Computed values

Formula  Symmetry  Case  Method  Remark  Result  measured
Zn<sub>2</sub>SSe  R3m, no. 160  Al<sub>Zn</sub> center (next to 3 S and 1 Se), 1 in every 14 substituted  DFT (r2SCAN)  -  lattice constant a 3.943 Å; c 19.17 Å; average distance from the impurity site to the 4 nearest atoms 2.346 Å; change in average atomic volume 1.873 %  -
Bi4S3Te3  -  P substituting for S (3-fold site) in a sheet, 1 in 6  DFT (PBE)  -  lattice constant a 4.221 Å; lattice parameter b 7.360 Å; thickness t measured between outermost atomic centres 7.405 Å; average distance from the impurity site to the 3 nearest atoms 2.742 Å; ΔA<sub>atom</sub>/A<sub>atom</sub> -0.485 %  -
MoWS<sub>3</sub>Se  P3m1, no. 156  -  PBE+D3(BJ)  -  lattice constant a 3.183 Å; c 12.26 Å  -
CsCl-type HgLi  Pm-3m, no. 221  -  DFT (r2SCAN)  -  lattice constant a 3.285 Å  a = 3.3 Å (cP2)
Al<sub>5</sub>P<sub>4</sub>As  I-4m2, no. 119  Ge<sub>P</sub> center (site 1 of 2), 1 in every 12 substituted  DFT (PBEsol)  -  lattice constant a 3.903 Å; c 27.87 Å; average distance from the impurity site to the 4 nearest atoms 2.449 Å; change in average atomic volume 1.116 %  -
Sr2Bi  I4/mmm  -  DFT (PBEsol)  -  lattice constant a 5.029 Å; c 17.91 Å; ρ 5.636 g/cm^3; nearest-neighbor distance averaged over all atoms 3.402 Å; smallest interatomic separation 3.358 Å  a = 5.01, c = 17.68 Å (diffraction), density 5.75 g/cm³ (La2Sb type, X-ray diffraction)
Sn<sub>2</sub>SSe<sub>3</sub>  P2<sub>1</sub>/m, no. 11  -  rev-vdW-DF2  -  lattice constant a 6.610 Å; lattice parameter b 3.826 Å; c 12.10 Å; conventional unit cell angle β 90.35 degrees  -
Ag<sub>2</sub>ClI  P4mm, no. 99  -  PBE+D3(BJ)  -  lattice constant a 4.693 Å; c 4.565 Å; ρ 6.244 g/cm^3; nearest-neighbor distance averaged over all atoms 2.724 Å; average distance between Cl and its 4 nearest neighbours 2.681 Å  -
Fe3Co5Pt2  P4/mmm  Ga substituting for Fe (site 1 of 2), 8.33% Ga  DFT (PBE)  -  lattice constant a 2.797 Å; c 15.75 Å; average distance from the impurity site to the 8 nearest atoms 2.473 Å; change in average atomic volume 0.098 %  -
NbTa<sub>4</sub>C<sub>5</sub>  R-3m, no. 166  Hf<sub>Ta</sub> center (site 2 of 2), doped with 8.33% hafnium  DFT-LDA  -  lattice constant a 3.129 Å; c 38.34 Å; average distance from the impurity site to the 6 nearest atoms 2.239 Å; change in average atomic volume 0.632 %  -
Al<sub>2</sub>NP  P3m1, no. 156  -  DFT (PBE)  -  lattice constant a 3.488 Å; c 5.792 Å; ρ 2.692 g/cm^3; nearest-neighbor distance averaged over all atoms 2.037 Å; smallest interatomic separation 1.909 Å  -
Ge<sub>3</sub>Si<sub>3</sub>N<sub>8</sub>  R3, no. 146  In<sub>Si</sub> center, 1 in every 6 substituted  DFT (PBEsol)  -  lattice constant a 9.553 Å; c 5.832 Å; average distance from the impurity site to the 4 nearest atoms 2.090 Å; change in average atomic volume 4.420 %  -
η-Zn<sub>2</sub>Mg  -  -  DFT (r2SCAN)  doubtful: the k-mesh, or the interpolation on it, may be too coarse  lattice constant a 5.153 Å; c 8.372 Å  a = 5.18, c = 8.52 Å (C14 Laves)
AlB<sub>4</sub>As<sub>5</sub>  R3m, no. 160  -  DFT (PBEsol)  -  lattice constant a 3.473 Å; c 43.79 Å; ρ 4.846 g/cm^3; nearest-neighbor distance averaged over all atoms 2.101 Å; smallest interatomic separation 2.068 Å  -
ThCr2Si2-type Pd<sub>2</sub>LaAs<sub>2</sub>  -  Au<sub>Pd</sub> center, 1 in every 10 substituted  DFT (r2SCAN)  -  lattice constant a 4.332 Å; c 10.54 Å; average distance from the impurity site to the 4 nearest atoms 2.639 Å; change in average atomic volume 1.105 %  -
PbCa<sub>3</sub>F<sub>8</sub>  P4/mmm, no. 123  -  DFT (PBE)  -  lattice constant a 3.967 Å; c 11.39 Å  -